Simulation summary

NiAs-type NiSb
functional: DFT-LDA
volume per atom: 16.6 Å^3/atom
lab value: volume = 17.28 Å³/atom (diffraction)

magnesium indium phosphide MgIn2P2 (No. 194)
functional: r2SCAN meta-GGA
E_form: -0.42 eV per atom

titanium tantalum gallium carbide TiTaGaC (No. 164), +3% equibiaxial strain in (0001)
functional: DFT (PBEsol)
lowest ω_opt(Γ) (< 0 if imaginary): 77.52 cm^-1

antifluorite Li2O, (110) in-plane biaxial strain of +2.4%, no out-of-plane cell relaxation
functional: r2SCAN meta-GGA
average nearest-neighbor distance ⟨d_NN⟩: 1.996 Å
minimum distance from Li to its nearest neighbors: 1.996 Å
distance from Li to its farthest first-shell neighbor: 2.028 Å

La3N2S (P-3m1)
functional: DFT (PBEsol)
volume per atom: 20.1 Å^3/atom

sodium cadmium tin telluride Na2CdSnTe4 (No. 82)
functional: TASK
computed E_g (direct): 2.239 eV

TiSi3C4 (Pmm2), -0.5% biaxial strain in the (001) plane
functional: DFT (PBEsol)
static dielectric constant κ: 15.0

Ni-Au-Al compound NiAuAl2 (No. 160)
functional: r2SCAN meta-GGA
lowest ω_opt(Γ) (< 0 if imaginary): 71.85 cm^-1

Al4PAs3 (Amm2)
functional: DFT (PBEsol)
computed E_g (direct): 1.290 eV

Rb2CdF2I2 (No. 139)
functional: BEEF-vdW
bulk modulus B: 15 GPa

barium tantalum niobium fluoride BaTaNbF6 (No. 149)
functional: HSE06 hybrid DFT
E_form: -2.82 eV per atom

zinc-blende InP (F-43m)
functional: r2SCAN+D3(BJ)-ATM
volume per atom: 25.5 Å^3/atom
lab value: volume = 25.03 Å³/atom (diffraction)

V2CPb (P63/mmc)
functional: DFT (PBEsol)
bulk modulus B: 140 GPa

Zn4S3Se (No. 38)
functional: DFT (PBEsol)
volume per atom: 20.0 Å^3/atom

lanthanum aluminum indium telluride LaAl2In3Te6 (No. 8)
functional: r2SCAN meta-GGA
E_form: -0.60 eV per atom

Ag2HgGeS3Te (No. 8), +1.5% equibiaxial strain in (001)
functional: r2SCAN meta-GGA
a-axis lattice constant: 8.467 Å
unit-cell edge length b: 8.163 Å
lattice constant c: 7.131 Å
density: 5.867 g/cm^3
average nearest-neighbor distance ⟨d_NN⟩: 2.407 Å
minimum distance from Hg to its nearest neighbors: 2.628 Å

Nb-Rh-Al compound NbRh4Al5 (No. 123)
functional: DFT (PBEsol)
lowest ω_opt(Γ) (< 0 if imaginary): 78.04 cm^-1
basal-plane ρ_e-ph at 300 K: 11.24 μΩ-cm
phonon contribution to the c-axis resistivity at 300 K: 14.75 μΩ-cm
electron-phonon coupling constant λ: 0.197
electron mean free path at 300 K: 19.13 nm

LaZrSbO6 (No. 149)
functional: DFT (PBEsol)
static dielectric constant κ: 19.2

Mn-Pt compound MnPt8 (No. 139), +6.75% shear deformation between [100] and [001]
functional: DFT-LDA
net magnetic moment μ: 0.47 Bohr magnetons per atom

Ca2Li2SeTeF2 (No. 99)
functional: vdW-DF
volume per atom: 19.8 Å^3/atom

wurtzite SiC, +3% shear deformation between [1-100] and [11-20]
functional: r2SCAN+D4
ΔE vs. the undeformed cell: 6.193 meV atom⁻¹
shear component of the stress tensor: 6.440 GPa

1:2 ordered perovskite Ba3CaTa2O9
functional: r2SCAN+D3(BJ)
volume per atom: 14.6 Å^3/atom

ZrAgGa2 (P4/mmm), at 1.5 GPa
functional: r2SCAN meta-GGA
electronic density of states near the Fermi level (within about 0.2 eV): 0.328 states/eV per atom
average band velocity magnitude at E_F: 6.828 10⁵ m/s

VSiGe (No. 153)
functional: r2SCAN meta-GGA
remark: without LO-TO splitting
ω_max(Γ): 362 cm^-1

rubidium potassium sodium sulfide RbK3Na4S4 (No. 107)
functional: MS0
mixing energy relative to KNaS and RbNaS in the P4/nmm structure: 1.452 meV atom⁻¹

InAl3AsBi3 (No. 38)
functional: r2SCAN meta-GGA
volume per atom: 31.2 Å^3/atom

strontium phosphide SrP (No. 189)
functional: PET-MAD-S 1.6 (machine-learned potential)
volume per atom: 28.5 Å^3/atom
lab value: volume = 28.14 Å³/atom (diffraction)

ruthenium silicide Ru2Si (No. 225)
functional: DFT (PBEsol)
E_form: -0.10 eV per atom

Ti-Ag-Al compound Ti2AgAl3 (No. 65)
functional: r2SCAN meta-GGA
volume per atom: 16.0 Å^3/atom

cubic Na3Sb, +1% [001] uniaxial strain
functional: r2SCAN meta-GGA
volume per atom: 25.8 Å^3/atom
lab value: unstrained Na3Sb (P63/mmc): volume = 29.48 Å³/atom (diffraction)

Zn2ScPd2 (C2/m)
functional: PET-MAD-S 1.6 (machine-learned potential)
remark: doubtful: the cell is unstable against strain in DFT
modulus of rigidity (Hill average): 23.60 GPa
VRH Young's modulus: 64.87 GPa
Hill-averaged Poisson ratio: 0.375
polycrystalline P-wave velocity: 3.799 km/s
transverse sound velocity v_t of the polycrystalline aggregate: 1.701 km/s
Debye temperature from elastic constants: 227.6 K

Rh-Ni-Pt-Al compound Rh4NiPtAl6 (No. 139)
functional: HSE03
computed band gap: 0.00 eV